Computed values

Cl2H2Si (No. 36)
functional: r2SCAN+D4
computed minimum vertical gap between the valence and conduction bands: 6.08 eV

CsAgCl2 (R-3m)
functional: r2SCAN
average volume per atom: 32.6 Å³ per atom
expt.: CsAgCl2 (Cmcm): volume = 29.84 Å³/atom (diffraction)

CoCrFeSi (No. 216)
functional: r2SCAN
formation energy: -0.17 eV per atom

(CNCl)2(CO2) (C2/m)
functional: r2SCAN+D4
calculated density: 1.68 g/cc
energy above the convex hull of competing phases: 310 meV/atom

CGeMn3 (No. 140)
functional: r2SCAN
maximum atomic magnetic moment μ_max: 3.00 μB
magnetic polarization J: 0.21 T
abs(P(E_F)): 30 %
energy change from FM to the most stable non-FM ordering: -64 meV per magnetic atom

α-gallium oxyhydroxide
functional: r2SCAN
calculated density: 5.20 g/cc
energy above the convex hull of competing phases: -13 meV/atom
atomisation energy per atom: 4.44 eV per atom
expt.: density = 5.23 g/cm³ (orthorhombic, 298 K)

BaBiF6 (No. 148)
functional: r2SCAN+rVV10
average volume per atom: 15.2 Å³ per atom

BaKP (No. 216)
functional: HSE06, on r2SCAN's cells
dE_g/dP (HSE06): 84.4 meV per GPa